Within r²SCAN, PdTe2 (palladium ditelluride) [#164] (biaxially strained by +1% in the (0001) plane) is found to have a D(E) averaged from about 0.2 eV below to about 0.2 eV above EF of 0.480 states/eV per atom.
LaGaAs [#119] (biaxially strained by -2% in the (100) plane) was studied in PBE+D3(BJ), where its D(E) averaged from about 0.2 eV below to about 0.2 eV above EF equals 0.303 states/eV per atom, its strain energy equals 4.974 meV per atom and its average of the two in-plane principal stresses (tension taken as positive) equals -1.883 GPa.
Within DFT-LDA, hcp Ni [P63/mmc] is found to have a D(E) averaged from about 0.2 eV below to about 0.2 eV above EF of 1.903 states/eV per atom, a spin polarization near EF of -82.29 % and a largest local spin magnetic moment μ_spin of 0.621 μB. In the lab, Ni (Fm-3m) shows an ordered moment of 0.62 μB (for Ni, neutron scattering).
WMoN2 [#25] was studied in GGA-PBE, where its D(E) averaged from about 0.2 eV below to about 0.2 eV above EF equals 0.532 states/eV per atom, its average Fermi velocity equals 5.361 10⁵ m/s, its Voigt–Reuss–Hill shear modulus equals 132.3 GPa and its E_VRH equals 353.1 GPa.
Within LDA+U, CuSnO2 [#99] (remark: doubtful) is found to have a D(E) averaged from about 0.2 eV below to about 0.2 eV above EF of 0.386 states/eV per atom.
Within WC, Ca2LaTaN4 [#119] (at a pressure of 6 GPa) (remark: doubtful) is found to have a D(E) averaged from about 0.2 eV below to about 0.2 eV above EF of 0.053 states/eV per atom.
Ti2HfCN2 [#156] was studied in GGA-PBEsol, where its D(E) averaged from about 0.2 eV below to about 0.2 eV above EF equals 0.351 states/eV per atom.
α-hafnium was studied in DFT-LDA, where its D(E) averaged from about 0.2 eV below to about 0.2 eV above EF equals 0.805 states/eV per atom.
Within PBE+D3(BJ), GaAlP2N4 [Pmm2] is found to have a D(E) averaged from about 0.2 eV below to about 0.2 eV above EF of 0.127 states/eV per atom.
In3Sb [Fm-3m] was studied in GGA-PBEsol, where its D(E) averaged from about 0.2 eV below to about 0.2 eV above EF equals 0.490 states/eV per atom and its average Fermi velocity equals 10.62 10⁵ m/s.
RuPdSi4 [#166] (lattice fixed to that of RuCoSi4) was studied in SCAN, where its D(E) averaged from about 0.2 eV below to about 0.2 eV above EF equals 0.314 states/eV per atom.
TiSe (titanium monoselenide) [#194] was studied in GGA-PBE, where its D(E) averaged from about 0.2 eV below to about 0.2 eV above EF equals 0.584 states/eV per atom and its average Fermi velocity equals 2.666 10⁵ m/s.